Cs2CrCl4 (I4/mmm) | PBEsol | lattice parameter along the a axis: 5.029 Å | c-axis length: 16.45 Å | density ρ: 3.668 g/cm³ | average nearest-neighbor distance: 2.732 Å; vs lab value: a = 5.215, c = 16.46 Å (tetragonal)
AgInClBr (Amm2), -0.5% uniaxial strain along [100] | rev-vdW-DF2 | lattice parameter along the a axis: 3.926 Å | b-axis lattice constant: 4.093 Å | c-axis length: 13.84 Å | density ρ: 5.050 g/cm³ | average nearest-neighbor distance: 2.785 Å | shortest Ag nearest-neighbour distance: 2.614 Å
HfSe2, free-standing 2D crystal | PBEsol | lattice parameter along the a axis: 3.713 Å | average nearest-neighbor distance: 2.659 Å | geometric thickness (center to center of the outermost atoms): 3.146 Å
Co2Ni3Si10 (I4/mmm), -2.25% biaxial strain in the (001) plane | PBEsol | lattice parameter along the a axis: 3.691 Å | c-axis length: 27.41 Å | density ρ: 5.112 g/cm³ | average nearest-neighbor distance: 2.285 Å | shortest Si nearest-neighbour distance: 2.274 Å | longest center-to-vertex distance in the Si coordination polyhedron: 2.783 Å
Pb2ZrSnO6 (R3m), under an applied pressure of 5 GPa | LDA | lattice parameter along the a axis: 5.723 Å | c-axis length: 14.16 Å | density ρ: 8.935 g/cm³ | average nearest-neighbor distance: 2.092 Å | shortest Pb nearest-neighbour distance: 2.439 Å | longest center-to-vertex distance in the Pb coordination polyhedron: 2.474 Å
MoP (P-6m2) | PBE | lattice parameter along the a axis: 3.241 Å | c-axis length: 3.194 Å | density ρ: 7.251 g/cm³ | average nearest-neighbor distance: 2.460 Å | shortest P nearest-neighbour distance: 2.460 Å | longest center-to-vertex distance in the P coordination polyhedron: 2.460 Å; vs lab value: a = 3.223, c = 3.191 Å (WC type), density = 7.34 g/cm³ (hexagonal, 298 K)
YSc4GaN6 (P4mm) | PBEsol | lattice parameter along the a axis: 3.189 Å | c-axis length: 13.68 Å | density ρ: 5.043 g/cm³ | average nearest-neighbor distance: 2.156 Å | shortest N nearest-neighbour distance: 2.027 Å | longest center-to-vertex distance in the N coordination polyhedron: 2.508 Å
InCu3O2 (R-3m) | PBEsol | lattice parameter along the a axis: 5.741 Å | c-axis length: 9.734 Å | density ρ: 6.051 g/cm³ | average nearest-neighbor distance: 1.940 Å | shortest In nearest-neighbour distance: 2.451 Å | longest center-to-vertex distance in the In coordination polyhedron: 2.451 Å
Pb2TiSnO6 (P4/mmm), under an applied pressure of 5 GPa | PBE | lattice parameter along the a axis: 4.019 Å | c-axis length: 7.986 Å | density ρ: 8.713 g/cm³ | average nearest-neighbor distance: 2.137 Å | shortest O nearest-neighbour distance: 1.922 Å | longest center-to-vertex distance in the O coordination polyhedron: 2.071 Å
RbNiZn3F9 (P-6c2) | PBE+U | lattice parameter along the a axis: 7.299 Å | c-axis length: 11.20 Å
Hf3ZrO8 (I-42m) | PBE | lattice parameter along the a axis: 5.087 Å | c-axis length: 10.48 Å | density ρ: 9.238 g/cm³ | average nearest-neighbor distance: 2.064 Å | shortest O nearest-neighbour distance: 2.060 Å | longest center-to-vertex distance in the O coordination polyhedron: 2.080 Å
Sc2AlIn3N6 (P1), +1.5% biaxial strain parallel to (010) | PBE | lattice parameter along the a axis: 6.109 Å | b-axis lattice constant: 6.000 Å | c-axis length: 6.625 Å | density ρ: 5.106 g/cm³ | average nearest-neighbor distance: 2.047 Å | shortest In nearest-neighbour distance: 2.151 Å
TaNbO5 (P2/m), +0.75% biaxial strain parallel to (001) | PBEsol | lattice parameter along the a axis: 6.846 Å | b-axis lattice constant: 3.884 Å | c-axis length: 7.655 Å | density ρ: 6.049 g/cm³ | average nearest-neighbor distance: 1.930 Å | shortest O nearest-neighbour distance: 1.876 Å
Ta3CN2 (Amm2), -2.4% biaxial strain parallel to (001) | PBEsol | lattice parameter along the a axis: 2.842 Å | b-axis lattice constant: 8.933 Å | c-axis length: 5.267 Å | density ρ: 14.47 g/cm³ | average nearest-neighbor distance: 2.071 Å | shortest C nearest-neighbour distance: 2.079 Å
Tl2ZnBr4 (P21) | PBE | lattice parameter along the a axis: 7.511 Å | b-axis lattice constant: 7.732 Å | c-axis length: 9.255 Å | density ρ: 5.167 g/cm³ | average nearest-neighbor distance: 2.693 Å | conventional unit cell angle β: 108.4 degrees
Ta3TiC4 (Pmmm), uniaxially strained by -1.5% along [010] | PBE | lattice parameter along the a axis: 3.150 Å | b-axis lattice constant: 4.385 Å | c-axis length: 6.297 Å | density ρ: 12.19 g/cm³ | average nearest-neighbor distance: 2.193 Å | shortest C nearest-neighbour distance: 2.193 Å
karrooite (MgTi2O5), +2% biaxial strain parallel to (001) | PBE | lattice parameter along the a axis: 3.830 Å | b-axis lattice constant: 10.01 Å | c-axis length: 9.971 Å | density ρ: 3.476 g/cm³ | average nearest-neighbor distance: 1.922 Å | shortest Ti nearest-neighbour distance: 1.834 Å; vs lab value: MgTi2O5 (Cmcm): a = 3.745, b = 9.728, c = 9.99 Å (diffraction, on the paper's own axes); unstrained MgTi2O5 (Cmcm): density = 3.66 g/cm³ (theoretical full density)
CaBrCl (P2/m) | PBEsol | lattice parameter along the a axis: 6.525 Å | b-axis lattice constant: 4.222 Å | c-axis length: 6.582 Å | density ρ: 2.855 g/cm³ | average nearest-neighbor distance: 2.769 Å | conventional unit cell angle β: 94.40 degrees
InGaSbBr (P3m1) | rev-vdW-DF2 | lattice parameter along the a axis: 3.790 Å | c-axis length: 20.62 Å | density ρ: 4.999 g/cm³ | average nearest-neighbor distance: 2.794 Å
orthorhombic-I HfO2, +0.8% biaxial strain parallel to (001) | PBEsol | lattice parameter along the a axis: 5.176 Å | b-axis lattice constant: 5.291 Å | c-axis length: 10.01 Å | density ρ: 10.20 g/cm³ | average nearest-neighbor distance: 2.085 Å | shortest O nearest-neighbour distance: 2.041 Å; vs lab value: HfO2 (Pbca): a = 5.06, b = 10.017, c = 5.228 Å (diffraction, on the paper's own axes); unstrained HfO2 (phase not stated): density = 10.108 g/cm³ (X-ray diffraction)
TiCoCuAl (P4mm), +0.8% biaxial strain in the (001) plane | PBEsol | lattice parameter along the a axis: 2.832 Å | c-axis length: 6.375 Å | density ρ: 6.410 g/cm³ | average nearest-neighbor distance: 2.504 Å | shortest Co nearest-neighbour distance: 2.486 Å | longest center-to-vertex distance in the Co coordination polyhedron: 2.513 Å
Si4GeC3 (P-43m), uniaxially strained by +0.5% along [111] | PBE | lattice parameter along the a axis: 4.701 Å | density ρ: 3.532 g/cm³ | average nearest-neighbor distance: 2.009 Å | shortest Ge nearest-neighbour distance: 2.226 Å | longest center-to-vertex distance in the Ge coordination polyhedron: 2.228 Å | mean transverse normal strain: -0.090 %
NbP (I41md) | PBEsol | lattice parameter along the a axis: 3.318 Å | c-axis length: 11.29 Å | density ρ: 6.620 g/cm³ | average nearest-neighbor distance: 2.517 Å | minimum distance from Nb to any other atom: 2.517 Å; vs lab value: a = 3.334, c = 11.378 Å (β, NbAs type), density = 6.54 g/cm³ (β, X-ray)
BiSbTe3, sheet | PBEsol | lattice parameter along the a axis: 4.290 Å | average nearest-neighbor distance: 3.039 Å | geometric thickness (center to center of the outermost atoms): 7.432 Å
Ta3Nb2C5 (R-3m), -0.5% biaxial strain in the (0001) plane | PBEsol | lattice parameter along the a axis: 3.128 Å | c-axis length: 38.64 Å | density ρ: 12.00 g/cm³ | average nearest-neighbor distance: 2.214 Å | shortest Nb nearest-neighbour distance: 2.216 Å | longest center-to-vertex distance in the Nb coordination polyhedron: 2.228 Å
ZrReSe4 (P-6m2) | PBE+D3(BJ) | lattice parameter along the a axis: 3.501 Å | c-axis length: 12.35 Å | density ρ: 7.515 g/cm³ | average nearest-neighbor distance: 2.601 Å | shortest Se nearest-neighbour distance: 2.539 Å | longest center-to-vertex distance in the Se coordination polyhedron: 2.663 Å
famatinite Cu3SbS4 | PBEsol | lattice parameter along the a axis: 5.343 Å | c-axis length: 10.65 Å | density ρ: 4.814 g/cm³ | average nearest-neighbor distance: 2.289 Å; vs lab value: a = 5.386, c = 10.753 Å (single crystal, four-circle single-crystal X-ray diffraction), density = 4.687 g/cm³ (famatinite, 299 K, X-ray density)
Co3Ni4Ge4 (P3m1), -1% biaxial strain parallel to (11-20) | PBEsol | lattice parameter along the a axis: 3.900 Å | c-axis length: 9.717 Å | density ρ: 9.021 g/cm³ | average nearest-neighbor distance: 2.322 Å | shortest Co nearest-neighbour distance: 2.252 Å | longest center-to-vertex distance in the Co coordination polyhedron: 2.602 Å
SnC (R3m), +1.5% biaxial strain parallel to (0001) | PBE | lattice parameter along the a axis: 3.649 Å | c-axis length: 43.85 Å | density ρ: 6.441 g/cm³ | average nearest-neighbor distance: 2.209 Å | shortest C nearest-neighbour distance: 2.207 Å | longest center-to-vertex distance in the C coordination polyhedron: 2.225 Å
Ti3Ta3Al2C4 (P-3m1), +2.4% biaxial strain parallel to (0001) | PBE | lattice parameter along the a axis: 3.171 Å | c-axis length: 18.65 Å | density ρ: 8.060 g/cm³ | average nearest-neighbor distance: 2.289 Å | shortest Ta nearest-neighbour distance: 2.191 Å | longest center-to-vertex distance in the Ta coordination polyhedron: 2.253 Å
AlB2-type ScB2 (P6/mmm) | PBEsol | lattice parameter along the a axis: 3.126 Å | c-axis length: 3.484 Å | density ρ: 3.749 g/cm³ | average nearest-neighbor distance: 2.039 Å | shortest Sc nearest-neighbour distance: 2.509 Å | longest center-to-vertex distance in the Sc coordination polyhedron: 2.509 Å; vs lab value: a = 3.146, c = 3.518 Å (hexagonal), density = 3.667 g/cm³ (X-ray density)
LaBiAl2O6 (R32), +1% biaxial strain parallel to (0001) | PBEsol | lattice parameter along the a axis: 5.423 Å | c-axis length: 12.95 Å | density ρ: 7.518 g/cm³ | average nearest-neighbor distance: 2.022 Å | shortest O nearest-neighbour distance: 1.917 Å | longest center-to-vertex distance in the O coordination polyhedron: 1.930 Å